First-principles data

compound; symmetry; case; observed; theory; theoretical VBM–CBM gap [eV]
Ba2ZrTiO6; Fm-3m; +0.8% (110) biaxial strain; unstrained Ba2ZrTiO6 (alloy, Pm-3m): band gap = 3.3 eV (diffuse reflectance); HSE06; 3.83